Compound & Space group & System & Theory & Result & measured \\
\hline
zirconium diarsenide & No. 62 & in the ZrP2 lattice & GGA-PBE & density of states within about 0.4 eV of the Fermi level 0.200 states/eV per atom & - \\
Pb3SnO4 & Pm & - & r2SCAN+rVV10 & calculated smallest direct gap 1.932 eV & - \\
hafnium germanate & No. 65 & - & DFT-LDA & calculated smallest direct gap 1.384 eV & - \\
GaAl2P3 & No. 21 & -3% biaxial strain parallel to (010) & PET-MAD-S 1.6+D3(BJ) (machine-learned potential) & volume 19.5 Å³ per atom & - \\
CuMnSb & I-4m2 & -4.5% uniaxial strain along [100] & GGA-PBEsol & calculated band gap 0.00 eV & unstrained CuMnSb (F-43m): band gap 0 eV (a metal, no gap) \\
Al2PSb & No. 160 & - & PET-OMat-S (machine-learned potential) & volume 25.3 Å³ per atom & - \\
CoTl3 & No. 136 & - & SevenNet-l3i5 (machine-learned potential) & elastic constant C11 31.49 GPa; elastic constant C12 46.06 GPa; elastic constant C13 31.28 GPa; elastic constant C33 45.28 GPa; elastic constant C44 5.50 GPa & - \\
In3GaP4 & No. 25 & -1.5% biaxial strain parallel to (001) & PBE+D3(BJ) & mean electron mass 0.07 electron masses & - \\